Calculated properties

zirconium niobium nitride (Zr2NbN3) (P-3m1), oxygen replacing nitrogen (ON) (next to 6 Zr), 1 of 12 replaced; PBEsol; lattice constant a 3.180 Å; cell length c 7.769 Å; mean dopant-site bond length (CN = 6) 2.328 Å; relative change in volume per atom 0.067 %
AlBAs2 (R3m), (11-20) slab, thickness t = 3.7 Å; PBEsol; E_surf 0.5 J m-2
niobium vanadium carbide (Nb3VC2) (P3m1); PET-OMAD-S (machine-learned potential); volume 13 Å³ per atom
AlGa5N6 (P31m), (10-10) surface, 9.6 Å film; PBE; E_surf 1.6 J m-2
Sn2Si3Ge11 (Pm); SevenNet-l3i5 (machine-learned potential); volume 25 Å³ per atom
Zn2CdSSe2 (P1); r²SCAN; directional harmonic mean hole mass ⟨1/mh*⟩⁻¹ 0.351 mₑ; alloy formation enthalpy from the R3 parent compounds Cd3SSe2 and Zn3SSe2 9.387 meV/atom
intermetallic HgIn (R-3m), (11-20) slab, thickness t = 7.4 Å; PBE; E_surf 0.3 J m-2
SnGe2SSe2 (P3m1), (11-20) slab, thickness t = 7.9 Å; r²SCAN+rVV10; electron affinity χ 4.0 eV
GeSi3C3Sn (P3m1), neutral Si-on-Sn antisite, 32-atom cell; LAK; density of states within about 0.4 eV of the Fermi energy 0.114 states/eV per atom
AlInGa2As4 (Pm); PBEsol; mean separation ⟨d⟩ between arsenic and its 4 closest neighbors 2.501 Å
molybdenum telluride (MoTe2), two-dimensional (2D) nanosheet; HSE06 (remark: doubtful: this k-mesh is coarse for a metal); work function Φ 4.6 eV
TiHf3CN3 (P4mm); r²SCAN+rVV10; density of states within about 0.2 eV of the Fermi energy 0.314 states/eV per atom
Lu2Si4TaNbO16 (P-4m2); MACE-MPA-0 (machine-learned potential); S-wave velocity of the polycrystalline material 3.900 km s⁻¹; Debye temperature from elastic constants 581.1 K
rutile TiO2, (110) slab, thickness t = 6.5 Å; PBE0+D3(BJ)-ATM; ionisation energy 9.0 eV; vs experiment: ionisation energy = 7.67 eV (single crystal, (110) face, UPS work function plus XPS valence-band edge)
Y4SeSTe4 (Imm2), (100) surface, 4.4 Å film; r²SCAN; ionisation energy 5.0 eV
Nb2HfCN2 (Immm), (001) slab, thickness t = 18.8 Å; PBEsol; density of states within about 0.2 eV of the Fermi energy 0.421 states/eV per atom